{"formula": "niobium phosphide", "sg": "I4_1md, #109", "expt.": "C44 = 109 GPa (tetragonal non-centrosymmetric, single crystal, 77 K, ultrasound pulse-echo)", "xc": "PET-OMat-S (machine-learned potential)", "C44 [GPa]": 110.2, "ν (Hill average)": 0.252, "longitudinal sound velocity vl (polycrystalline) [km/s]": 7.123, "transverse sound velocity vt of the polycrystalline aggregate [km/s]": 4.101, "Debye temperature derived from elastic moduli [K]": 536.3}